Calculated properties

[r²SCAN+U] TiTa3(PO4)6 in P1: elastic constant (C11) = 154 GPa, elastic constant (C12) = 50.0 GPa, elastic constant (C13) = 57.6 GPa, elastic constant (C22) = 152 GPa, elastic constant (C23) = 57.1 GPa, elastic constant (C33) = 70.9 GPa
[r²SCAN] Pd9AuTe2 in P4/mmm: resistivity times mean free path along worst axis = 35.7 ×10⁻¹⁶ Ω m²
[r²SCAN] ZnTaO3 in P-1: gap slope with pressure = -22.9 meV/GPa, calculated gap slope with log volume = 3.62 eV, calculated least direct gap slope with log volume = -1.49 eV, hydrostatic bulk modulus = 158 GPa
[r²SCAN+rVV10] Ba6Sb2AsS in P21/c: net spin moment (with spin-orbit coupling) = 0.96 μB per formula unit
[r²SCAN] Hf(Se2O5)(SeO4) in Cc: elastic constant (C46) = 5.6 GPa
[HSE06] CaGeSe2 in Pm: calculated band gap = 1.1 eV
[r²SCAN+rVV10 shifted to the HSE06 gap] Rb2Tl2SnBr6 in C2/m: refractive index at 589 nm (at 31° from c) = 2.04, refractive index at 589 nm (along b) = 2.14, refractive index at 589 nm (at 51° from a) = 2.15
[r²SCAN+U] SrMnO4 in P21/c: bulk modulus = 60 GPa
[r²SCAN shifted to the HSE06 gap] Li2Sr2AsP in P-6m2: calculated onset above band gap = 0.13 eV, onset of direct absorption at 10 per μm = 2.86 eV, direct absorption at 589 nm = 1.2 per μm, efficiency of an ideal solar cell 0.5 μm thick by direct absorption = 19.0 %
[r²SCAN] ScNi12B6 in R-3m: field gradient Vzz (Sc) = -2.39 ×10²¹ V/m², field gradient's asymmetry (Sc) = 0.00, quadrupole coupling size (Sc) = 12.7 MHz, highest NQR line (Sc) = 2.72 MHz, field gradient Vzz (B) = 0.62 ×10²¹ V/m², field gradient's asymmetry (B) = 0.51
[r²SCAN+rVV10] Sr2LaPaAs4 in P2/m: hole mass (at 15° from [101]) = 0.25 m_e, hole mass (along b) = 0.72 m_e, hole mass (at 15° from [10−1]) = 1.4 m_e
[r²SCAN] La2CuN in Cmcm: colour CIELAB (L*) = 69, colour CIELAB (a*) = 0.00, colour CIELAB (b*) = 1, colour CIELAB (C*) = 2
[r²SCAN] Y3IrAl3SnSi in P-6: electrons per atom (filled shells, Sn 5s) = 1.2, band centre from the Fermi level (filled shells, Sn 5s) = -8.26 eV, electrons per atom (filled shells, Sn 5p) = 3.0, band centre from the Fermi level (filled shells, Sn 5p) = -2.92 eV, electrons per atom (filled shells, Si 3p) = 3.1, band centre from the Fermi level (filled shells, Si 3p) = -3.03 eV
[r²SCAN] YAuIn in P6_3/mmc: mean Bader basin volume (Y) = 15.4 Å³, mean Bader basin volume (Au) = 28.7 Å³, mean Bader basin volume (In) = 24.5 Å³
[r²SCAN+rVV10] Rb2LiErCl6 in Fm-3m: volume = 27 Å³ per atom
[r²SCAN] Y2CrAlC in P4/mmm: bulk modulus = 93 GPa
[r²SCAN] Zr3Cu3O in Fd-3m: bulk modulus = 155 GPa
[r²SCAN+U] FeCmTeO6 in P-31c: effective density of valence states at 300 K = 2.1e+20 per cm³, distance to the next valence band of its spin = 0.02 eV, distance to the valence top of the other spin = 0.19 eV
[r²SCAN+U] KV4O8 in C2/m: other spins edge below the valence band top = 2.07 eV, other spins edge above the conduction band bottom = 0.94 eV
[r²SCAN] CaPt5Sn2 in Immm: reflectance (450 nm) = 56 %, reflectance (550 nm) = 62 %, reflectance (633 nm) = 61 %, reflectance (650 nm) = 61 %
[r²SCAN] Ni3ZnSi5 in C2/c: states at the Fermi level per eV per atom of its element (Ni 3d) = 0.15, states at the Fermi level per eV per atom of its element (Zn 3d) = 0.013, states at the Fermi level per eV per atom of its element (Si 3p) = 0.20
[r²SCAN] NaAgMoO4 in Pnma: field gradient Vzz (Mo) = -4.43 ×10²¹ V/m², field gradient's asymmetry (Mo) = 0.43, quadrupole coupling size (Mo) = 2.36 MHz, highest NQR line (Mo) = 0.685 MHz
[r²SCAN] NaSi3BO8 in P-1: bulk modulus = 76 GPa [measured: bulk modulus = 69.8 GPa (triclinic feldspar, B ordered in T1o, single crystal, 300 K, high-pressure single-crystal X-ray diffraction)]
[r²SCAN] La2Ru3RhGe4 in P-4m2: absorption of a small sphere in water (400 to 700 nm) = 16 μm²/μm³, absorption of a small sphere in water (700 to 1350 nm) = 6.9 μm²/μm³